Calculated properties

spinel manganese thiochromite, neutral Mn(Cr) center, 28-atom cell
functional: PBE
remark: not the ground state
mean radial shift ⟨Δr⟩ of the defect's first neighbours (negative if inward): 0.028 Å
maximum atomic displacement in the host lattice: 0.029 Å

(0 1 0) monoclinic Si4 Ta1 Ti1 surface (space group P2_1/m, monoclinic), 7.1 Å film
functional: LDA
electronic density of states near the Fermi level (within about 0.2 eV): 0.412 states/eV per atom

(0 0 1) monoclinic yttrium niobate surface (space group P2/c, monoclinic), 10.6 Å film
functional: LDA
calculated minimum direct band gap: 3.457 eV
lab value: bulk YNbO4 (C2/c): band gap = 4.1 eV (powder, absorption edge and luminescence excitation)

(1 0 0) monoclinic Ag1 Au2 Pt3 surface (space group C2, monoclinic), 7.0 Å film
functional: rev-vdW-DF2
electronic density of states near the Fermi level (within about 0.2 eV): 0.857 states/eV per atom

rhombohedral scandium(III) telluride (space group R-3m, rhombohedral), freestanding sheet, 3 layers
functional: PBE+D3(BJ)
VBM depth below vacuum: 5.1 eV

trigonal S3 Se1 Ta1 W1 (space group P3m1, trigonal), P(Se) center (next to 3 W), 1 in 6
functional: PET-OMat-S (machine-learned potential)
remark: doubtful: it includes the strain energy of another functional's geometry
substitution energy: 0.9 eV

(0 1 0) orthorhombic Ge1 Ni1 Pt1 Si1 surface (space group Pmc2_1, orthorhombic), 17.6 Å film
functional: PBE
electronic density of states near the Fermi level (within about 0.2 eV): 0.437 states/eV per atom

antimony(III) telluride, freestanding sheet, under -2% of biaxial strain in its plane
functional: PBE
VBM depth below vacuum: 4.8 eV

(1 1 0) cubic strontium fluoride surface (space group Fm-3m, cubic), 14.3 Å film
functional: PBEsol
nearest-neighbor distance averaged over all atoms: 2.454 Å
extent of the slab's atomic coordinates along the surface normal: 12.21 Å
shortest interatomic distance: 2.392 Å

cubic ordered BaZr0.5Ti0.5O3 (space group Fm-3m, cubic)
functional: PBEsol
ε∞ (isotropic average): 5.685
static refractive index n(0) averaged over directions: 2.384
linear birefringence (e-ray index minus o-ray index): 0.000

(11-20) trigonal In1 Ni1 Sb1 Zn1 surface (space group P3m1, trigonal), 6.4 Å film
functional: PET-OMat-S (machine-learned potential)
surface energy: 0.7 J m⁻²

orthorhombic tin monoselenide (space group Pnma, orthorhombic), freestanding sheet, 2 layers
functional: HSE06@PBE
calculated minimum direct band gap: 1.363 eV
lab value: bulk SnSe (orthorhombic (GeS-type, Pnma)): smallest direct gap = 1.07 eV (single crystal, 20 K, photoreflectance)

(1 0 0) tetragonal diplatinum silicide surface (space group I4/mmm, tetragonal), 9.9 Å film
functional: PBE
surface energy: 1.5 J m⁻²

AlNbO4 (space group Pbcn), (010) surface, 11.3 Å film
functional: r2SCAN
calculated Eg: 3.2 eV

(1 0 0) tetragonal Hf1 O6 Ta2 surface (space group I4/mmm, tetragonal), 7.1 Å film
functional: PBEsol
remark: doubtful
electronic density of states near the Fermi level (within about 0.2 eV): 0.170 states/eV per atom

(1 1 1) L12 AlCu3 surface (space group Pm-3m, cubic), 8.5 Å film
functional: PBE
surface energy: 1.2 J m⁻²

Mo3ReS4Te4 (space group Pm), neutral S interstitial, 24-atom cell
functional: PBE+D3(BJ)
maximum atomic displacement in the host lattice: 0.348 Å

tetragonal C3 Si12 Sn1 (space group I-4m2, tetragonal)
functional: LDA
crystal density: 3.134 g/cm3
nearest-neighbor distance averaged over all atoms: 2.070 Å
a: 7.224 Å
c: 9.986 Å
average distance from Sn to its 4 nearest neighbors: 2.424 Å
average distance from C to its 4 nearest neighbors: 2.012 Å

(0 1 0) orthorhombic C1 N2 Ta2 W1 surface (space group Amm2, orthorhombic), 8.8 Å film
functional: r2SCAN
electronic density of states near the Fermi level (within about 0.2 eV): 0.450 states/eV per atom

tetragonal ordered Sn0.5Si0.5S2 (space group P-4m2, tetragonal), Br(S) center (next to 2 Si), 1 in 16
functional: PBE+D3(BJ)
calculated highest occupied to lowest unoccupied eigenvalue gap: 0.000 eV

tetragonal Bi2Pd, neutral V(Bi) center, under -1.2% of biaxial strain in the (001) plane, 27-atom cell
functional: r2SCAN+SOC
electronic density of states near the Fermi level (within about 0.4 eV): 0.329 states/eV per atom

rhombohedral ordered Ge1.5Si1.5N4 (space group R3, rhombohedral), O(N) center (next to 2 Ge and 1 Si), 1 in 16
functional: PBE
net spin magnetization integrated over the cell: 0.926 μ_B
maximum local spin moment: 0.189 μ_B

orthorhombic C3 Ge1 Si4 (space group Amm2, orthorhombic), P(Ge) center, 1 in 4
functional: LDA
remark: doubtful: it includes the strain energy of another functional's geometry
substitution energy: -1.6 eV

InAl2Sb3 (space group P1), Sn substituting for Al (site 2 of 4), 1 in 8
functional: r2SCAN+rVV10
calculated largest Eg near the Fermi energy: 0.353 eV
calculated highest occupied to lowest unoccupied eigenvalue gap: 0.000 eV

rhombohedral ordered Mg0.5Zn0.5SnO3 (space group R3, rhombohedral)
functional: PBE
calculated largest Eg near the Fermi energy: 1.820 eV
calculated highest occupied to lowest unoccupied eigenvalue gap: 1.820 eV

tetragonal Ga1 In2 Sb3 (space group I-4m2, tetragonal)
functional: rSCAN
calculated highest occupied to lowest unoccupied eigenvalue gap: 0.000 eV

petedunnite (CaZnSi2O6) (space group C2/c)
functional: LDA
calculated Eg: 4.1 eV

InGaZnO4 (space group R3m), Cd substituting for Ga, 1 in 4
functional: r2SCAN
remark: doubtful
net spin magnetization integrated over the cell: 0.995 μ_B

monoclinic C5 Mo2 Ta3 (space group C2/m, monoclinic), Nb(Ta) center (site 1 of 2), 1 in 9
functional: PBEsol
remark: doubtful: the cells may differ in a second way, such as a distortion that only some of them made, so their differences needn't come from the stated change
electronic density of states near the Fermi level (within about 0.4 eV): 0.379 states/eV per atom

(1 1 0) rock-salt hafnium carbide surface (space group Fm-3m, cubic), 9.7 Å film
functional: PBE
WF: 3.5 eV
lab value: HfC (Fm-3m): work function = 4.63 eV

Ti2Nb2MnFe7 (space group P3m1)
functional: LDA
electronic density of states near the Fermi level (within about 0.4 eV): 1.374 states/eV per atom
spin polarisation in the vicinity of the Fermi level: -4.55 %
maximum local spin moment: 0.469 μ_B
TiNbFe4–TiNbMn4 mixing energy (P63mc endmembers as reference): 2.787 meV/atom

(10-11) rhombohedral Cu3 Pd2 surface (space group R-3m, rhombohedral), 4.7 Å film
functional: PET-OMat-S (machine-learned potential)
surface energy: 1.6 J m⁻²